Computed values

Within DFT (r2SCAN), M-YTaO4 is found to have a cell length a of 6.989 Å, a lattice parameter b of 10.97 Å and a lattice parameter c of 5.059 Å. Measurements on YTaO4 (C2/c) find b = 10.931 Å (powder X-ray diffraction, on the paper's own axes).
Within DFT (r2SCAN), Bi substituting for Sn in Au5Sn (space group R32) (1 in 4) (remark: doubtful: the k-mesh, or the interpolation on it, may be too coarse) is found to have a cell length a of 5.190 Å and a lattice parameter c of 14.40 Å.
As substituting for Te (site 1 of 6) in Mg2HgZn3Te6 (space group P3m1) (1 in 18) was studied in DFT-PBEsol, where its cell length a equals 4.381 Å, its lattice parameter c equals 21.85 Å, its average distance from the dopant site to its 4 nearest neighbors equals 2.470 Å and its atomic volume change ΔΩ/Ω0 equals -1.581 %.
Within DFT (r2SCAN), Ga6P5Sb (space group P3m1) is found to have a cell length a of 3.922 Å and a lattice parameter c of 19.44 Å.
Within DFT (r2SCAN), a substitutional Si impurity at the C site (site 2 of 4) in hexagonal W2Mo5C7 (space group P-6m2) (4.76% Si) is found to have a cell length a of 2.930 Å, a lattice parameter c of 19.94 Å, an average distance from the dopant site to its 6 nearest neighbors of 2.347 Å and an atomic volume change ΔΩ/Ω0 of 2.187 %.
Within r2SCAN+D3(BJ), a substitutional S impurity at the Se site (site 2 of 4) in trigonal TaPt3Se8 (space group P-3m1) (1 in 24) is found to have a cell length a of 3.655 Å, a lattice parameter c of 22.63 Å, an average distance from the dopant site to its 3 nearest neighbors of 2.405 Å and an atomic volume change ΔΩ/Ω0 of -0.421 %.
Within DFT (r2SCAN), a substitutional In impurity at the Pt site in trigonal Pt2Al3 (space group P-3m1) (3.57% In) is found to have a cell length a of 4.230 Å, a lattice parameter c of 5.193 Å, an average distance from the dopant site to its 11 nearest neighbors of 2.836 Å and an atomic volume change ΔΩ/Ω0 of 0.971 %.
monoclinic CsK3Mg2Pb2 (space group Pm) was studied in DFT (r2SCAN), where its cell length a equals 7.105 Å, its lattice parameter b equals 6.631 Å and its lattice parameter c equals 7.439 Å.
orthorhombic InGaSe2 (space group Pmm2) was studied in r2SCAN+D3(BJ), where its cell length a equals 3.885 Å, its lattice parameter b equals 16.53 Å and its lattice parameter c equals 6.779 Å.
rhombohedral PtAl4Si (space group R-3m) was studied in DFT (r2SCAN), where its cell length a equals 4.226 Å, its lattice parameter c equals 20.37 Å, its density equals 5.235 g/cm³, its average distance from each atom to its closest neighbor equals 2.517 Å and its separation of the closest pair of atoms equals 2.467 Å.
A substitutional Zn impurity at the Mn site in cubic V6MnIn (space group Pm-3) (1 in 4) was studied in DFT (r2SCAN), where its cell length a equals 4.804 Å, its average distance from the dopant site to its 12 nearest neighbors equals 2.747 Å and its atomic volume change ΔΩ/Ω0 equals 1.341 %.
Within DFT (r2SCAN), orthorhombic Ga4PAsSb2 (space group Pmm2) is found to have a cell length a of 4.134 Å, a lattice parameter b of 8.271 Å and a lattice parameter c of 5.845 Å.
Within DFT (r2SCAN), Cd substituting for Pd (site 1 of 6) in Co4Pd3 (space group P3m1) (5.56% Cd) is found to have a cell length a of 2.652 Å, a lattice parameter c of 29.62 Å, an average distance from the dopant site to its 12 nearest neighbors of 2.699 Å and an atomic volume change ΔΩ/Ω0 of 0.640 %.
Within DFT (r2SCAN), a substitutional Zn impurity at the Ag site in hexagonal Au5Ag (space group P-6m2) (1 in 4) is found to have a cell length a of 2.897 Å, a lattice parameter c of 14.37 Å, an average distance from the dopant site to its 12 nearest neighbors of 2.865 Å and an atomic volume change ΔΩ/Ω0 of -0.876 %.
Co substituting for Pt (site 3 of 4) in WPt9In2 (space group P4/mmm) (1 in 18) was studied in DFT (r2SCAN), where its cell length a equals 3.977 Å, its lattice parameter c equals 11.96 Å, its average distance from the dopant site to its 12 nearest neighbors equals 2.817 Å and its atomic volume change ΔΩ/Ω0 equals -0.826 %.
Within DFT (r2SCAN), a substitutional Ta impurity at the Nb site in tetragonal TiNbRu2 (space group P4/mmm) (1 in 8) is found to have a cell length a of 3.068 Å, a lattice parameter c of 12.82 Å and an atomic volume change ΔΩ/Ω0 of 0.137 %.